First-principles data

Q: What does PBE+D3(BJ) give for monoclinic NiRuCl6 (C2, monoclinic)?
A: The net magnetic moment μ is 0.0 μB/atom.

Q: What does PBE give for rhombohedral Cs4BiNbCl12 (R-3m, rhombohedral)?
A: The computed bandgap energy is 0.6 eV.

Experiment gives NiTi2 (cubic, Fd-3m) a formation enthalpy of -80.8 kJ/mol (298 K).
Q: What does vdW-DF2 give for cubic NiTi2 (Fm-3m, cubic)?
A: The ΔHf is 0.0 eV per atom.

When unstrained WSe2 (P63/mmc) is measured, the smallest direct gap is 1.62 eV (300 K, piezoreflectance).
Q: What does PBE0 give for 2H-tungsten diselenide (+1.5% biaxial strain in the (0001) plane)?
A: The computed lowest direct band-gap energy E_dir is 2.648 eV.

Task: estimate the LDA result for a freestanding sheet of ZrSSe (+3% biaxial strain in its plane).
Answer: orientationally averaged effective hole mass (harmonic average) 0.197 m_e, energy relative to the unstrained structure 19.43 meV atom⁻¹ and mean in-plane 2D stress (positive = tensile) 2.509 N/m

Task: estimate the PBEsol result for orthorhombic MnFeCo2 (Imm2, orthorhombic) (-1.2% biaxial strain in the (001) plane) (remark: doubtful).
Answer: energy relative to the unstrained structure 4.607 meV atom⁻¹

Task: estimate the HSE06 result for α-cesium tin iodide (Pm-3m, cubic) (-1% uniaxial strain along [001]).
Answer: computed bandgap energy 0.8 eV

In the lab, BeS (F-43m) shows a band gap of 5.5 eV.
Q: What does PBEsol give for zinc-blende beryllium sulfide (F-43m, cubic)?
A: The computed bandgap energy is 2.9 eV.